[GGA-PBE] AgCd in P-6m2: ΘD (elastic) = 188.6 K
[GGA-PBE] rock-salt ScSe in No. 225: ΘD (elastic) = 337.9 K
[GGA-PBEsol] WN in No. 194: ΘD (elastic) = 421.4 K
[Tersoff (force field)] Ge7Si5 in Cm: ΘD (elastic) = 435.5 K
[LDA] Ga2PAs in No. 115: ΘD (elastic) = 387.3 K
[PBE+D3(BJ)] Ga4PN2Sb in I-42m: ΘD (elastic) = 325.4 K
[Tersoff (force field)] GeSi11 in C2: ΘD (elastic) = 545.5 K
[r²SCAN] WZ GaAs: ΘD (elastic) = 346.5 K [experimental value: GaAs (F-43m): Debye temperature 360 K (300 K)]
[LDA] fcc Ni: ΘD (elastic) = 529.9 K [experimental value: Debye temperature 450 K (fcc)]
[PET-OMAD-S (machine-learned potential)] SnGe2N4 in Imma: ΘD (elastic) = 603.1 K
[GGA-PBEsol] Zn2SeTe in No. 156: ΘD (elastic) = 241.7 K
[GGA-PBEsol] zinc-blende CuCl in F-43m, started as zinc blende: ΘD (elastic) = 201.8 K [experimental value: Debye temperature 179.3 K (calorimetric, heat capacity at 2-16 K extrapolated to 0 K)]
[PW91] w-BN: ΘD (elastic) = 1897 K [experimental value: Debye temperature 1460 K (w-BN (wurtzite))]
[GFN1-xTB (tight binding)] InP in P63/mmc: ΘD (elastic) = 321.1 K [experimental value: InP (zincblende, F-43m): Debye temperature 321 K (300 K)]
[PET-MAD-S 1.6 (machine-learned potential)] In3GaPSb3 in No. 25: ΘD (elastic) = 222.3 K
[GGA-PBE] Ga3PAs2 in P3m1: ΘD (elastic) = 354.7 K